At the PET-OMat-S (machine-learned potential) level, Cs₂SeCl₄Br₂ [I4/mmm, no. 139] ((001) in-plane biaxial strain of -1.5%) shows a cell volume per atom of 35 Å3/atom.
At the HSE06 hybrid DFT level, beta-ZrSi [Cmcm] shows a cell volume per atom of 17 Å3/atom. Experimentally, ZrSi (Cmcm) has a volume of 17.49 Å³/atom (diffraction).
According to r2SCAN+D3(BJ)-ATM, Sr₂HfO₄ (strontium hafnium oxide) [Pbam, no. 55] has a cell volume per atom of 15 Å3/atom.
At the r2SCAN meta-GGA level, Cd₄S₂SeTe [P3m1, no. 156] shows a cell volume per atom of 29 Å3/atom.
At the r2SCAN meta-GGA level, W4Cr [I4/m] shows a cell volume per atom of 15 Å3/atom.
According to r2SCAN+D3(BJ), Ge₃S₂Se₄ [P3m1, no. 156] has a cell volume per atom of 22 Å3/atom.
At the WC level, HgCu₂GeS₂Te₂ [Fmm2, no. 42] shows a cell volume per atom of 24 Å3/atom.
According to HSE06 hybrid DFT, intermetallic Ti₄PdHg [P4/mmm, no. 123] has a cell volume per atom of 17 Å3/atom.
According to optB88-vdW, KH₂I [Pmmn, no. 59] has a cell volume per atom of 28 Å3/atom.
At the vdW-DF3-opt1 level, KVBr₆ (potassium vanadium bromide) [F-43m, no. 216] shows a cell volume per atom of 31 Å3/atom.
At the r2SCAN0 level, MgO₂ (magnesium oxide) [Cmcm, no. 63] shows a cell volume per atom of 10 Å3/atom.
According to PET-OMAD-S (machine-learned potential), intermetallic Ta₃Mo₅ [P-4m2, no. 115] has a cell volume per atom of 16 Å3/atom.
According to Tersoff (force field), 2H-SiC [P63mc] (+0.8% biaxial strain in the (11-20) plane) has a cell volume per atom of 10 Å3/atom. As measured, unstrained SiC (P63mc) has a volume of 10.34 Å³/atom (diffraction).
According to DFT-LDA, B20 RhGe [P2₁3, no. 198] has a cell volume per atom of 14 Å3/atom. In experiments on RhGe (Pnma), the volume is 15.01 Å³/atom (diffraction).
At the GGA-PBEsol level, intermetallic PtCu₃ [R-3m, no. 166] shows a cell volume per atom of 13 Å3/atom.
At the r2SCAN meta-GGA level, AgCuTl2S4 [I-42m] (+2.4% biaxial strain in the (001) plane) shows a cell volume per atom of 24 Å3/atom.
At the r2SCAN meta-GGA level, Hg₃MgSe₃Te [P3m1, no. 156] shows a cell volume per atom of 30 Å3/atom.
According to MACE-MPA-0+D3(BJ) (machine-learned potential), Ag₂N₂C₂SO [Pm, no. 6] (remark: doubtful: it relaxed to a cell whose proportions differ from the given one's by over 8%) has a cell volume per atom of 17 Å3/atom.
At the PET-MAD-S 1.6 (machine-learned potential) level, BeCd₂ZnTe₄ (beryllium cadmium zinc telluride) [R3m, no. 160] shows a cell volume per atom of 30 Å3/atom.
At the r2SCAN meta-GGA level, Ge₃Si₂C [I-4m2, no. 119] ((001) in-plane biaxial strain of -0.5%) shows a cell volume per atom of 18 Å3/atom.
According to DFT-LDA, intermetallic AgCd₂Ga [R3m, no. 160] has a cell volume per atom of 18 Å3/atom.
According to WC, intermetallic Ti₂PdAl₈ [P4/mmm, no. 123] has a cell volume per atom of 16 Å3/atom.
At the GGA-PBEsol level, intermetallic Ru₃Zn [P-6m2, no. 187] ((10-10) in-plane biaxial strain of +1%) shows a cell volume per atom of 14 Å3/atom.
At the SOGGA level, Ta3Ag2 [Fmmm] shows a cell volume per atom of 17 Å3/atom.
According to Tersoff (force field), ordered Ge₀.₆Si₀.₄ [R-3m, no. 166] ((0001) in-plane biaxial strain of +1.5%) has a cell volume per atom of 22 Å3/atom.
At the GGA-PBEsol level, Hg₅CdSe₂Te₄ [Cm, no. 8] (at 3 GPa) shows a cell volume per atom of 31 Å3/atom.
At the MACE-MPA-0 (machine-learned potential) level, Ag2HgSiTe2Se2 [Pc] shows a cell volume per atom of 30 Å3/atom.
According to GGA-PBEsol, ordered Sc₀.₇₅In₀.₂₅N [Pmmm, no. 47] has a cell volume per atom of 12 Å3/atom.
According to vdW-DF-cx, MgCdS2 [P-4m2] has a cell volume per atom of 24 Å3/atom.
At the PET-OMat-S (machine-learned potential) level, La₄Ca₂Ge₂ON [I4/mmm, no. 139] shows a cell volume per atom of 24 Å3/atom.
According to HSE06 hybrid DFT, intermetallic SrPd₅ [P6/mmm, no. 191] has a cell volume per atom of 19 Å3/atom. Measurements on SrPd5 (P6/mmm) find a volume of 18.37 Å³/atom (diffraction).
At the r2SCAN meta-GGA level, InZr₂N₃ (indium zirconium nitride) [C2/m, no. 12] shows a cell volume per atom of 12 Å3/atom.